Simulation summary

* Cu3ZnSn2O6 (P4mm): r2SCAN+rVV10 volume 14 Å³ per atom
* Hg₄S₃Te (Pm, No. 6): HISS volume 28 Å³ per atom
* V₂ZnMg₂O₈ (C2/m, No. 12): r²SCAN volume 11 Å³ per atom
* Sn₂Cd₂PSb₃ (C2, No. 5): PET-OMAD-S (machine-learned potential) volume 32 Å³ per atom
* Li₉SiGe₂ (Immm, No. 71): optPBE-vdW volume 15 Å³ per atom
* TiGeO₄ (I4₁/a, No. 88): PBEsol volume 9 Å³ per atom
* Zr2Pd2InBi (I-42d): PBEsol volume 22 Å³ per atom
* Co4Ni5 (I4/mmm): MACE-MPA-0 (machine-learned potential) volume 11 Å³ per atom
* SnCaBa (Pnma, No. 62): PBEsol volume 37 Å³ per atom
* SnZn₄SiGe₂P₈ (Cm, No. 8): PBEsol volume 20 Å³ per atom
* SnGe3 (C2): PBEsol volume 26 Å³ per atom
* PdHfZr₂Si₄ (Pm, No. 6): r²SCAN volume 17 Å³ per atom
* AlNi₃Nb₂ (P6₃/mmc, No. 194): PBEsol volume 13 Å³ per atom
* TiHf₂Ge₂ (C2/m, No. 12): r²SCAN volume 18 Å³ per atom
* Al₅RhRu₄ (P4/mmm, No. 123): PBEsol volume 13 Å³ per atom
* Al₂Cu₄Ti₃ (P-3m1, No. 164): PBEsol volume 14 Å³ per atom
* Sc₂YLaO₆ (Pmn2₁, No. 31): r2SCAN+D3(BJ)-ATM volume 13 Å³ per atom
* InGa4PN3Sb (Cm): r²SCAN volume 17 Å³ per atom
* MnRb₂F₅ (P4/mmm, No. 123): LDA+U (remark: not the ground state) volume 17 Å³ per atom
* Au₄PtPdCa (I-4m2, No. 119): r²SCAN volume 19 Å³ per atom
* Li₂RbF₃ (I4/mmm, No. 139): PET-MAD-S 1.6 (machine-learned potential) volume 12 Å³ per atom
* In₂BP₃ (I-4m2, No. 119): MACE-MPA-0 (machine-learned potential) volume 21 Å³ per atom
* NiPtSb₄ (P2/m, No. 10): MACE-MPA-0 (machine-learned potential) volume 23 Å³ per atom
* SnSrS₂ (Cm, No. 8): r²SCAN volume 27 Å³ per atom
* K2CuVS4 (Fddd): SevenNet-l3i5 (machine-learned potential) volume 26 Å³ per atom
* SnIn₂SiO₆ (P31m, No. 157): PBEsol volume 15 Å³ per atom
* Ag4Al3 (Fmmm): PBEsol volume 16 Å³ per atom
* Bi₂Sn₄P (R-3m, No. 166): vdW-DF-cx volume 29 Å³ per atom
* RhCo₃Te₄Br₄ (R3m, No. 160): r2SCAN+rVV10 volume 24 Å³ per atom
* ScTe (scandium monotelluride) (Cmcm, No. 63): r²SCAN volume 26 Å³ per atom [measured: ScTe (P63/mmc): volume 24.71 Å³/atom (293 K, diffraction)]
* Al₅NiRh₆ (Cmmm, No. 65): SevenNet-l3i5 (machine-learned potential) volume 13 Å³ per atom
* 1T-palladium diselenide: rVV10 volume 21 Å³ per atom [measured: PdSe2 (Pbca): volume 21.20 Å³/atom (diffraction)]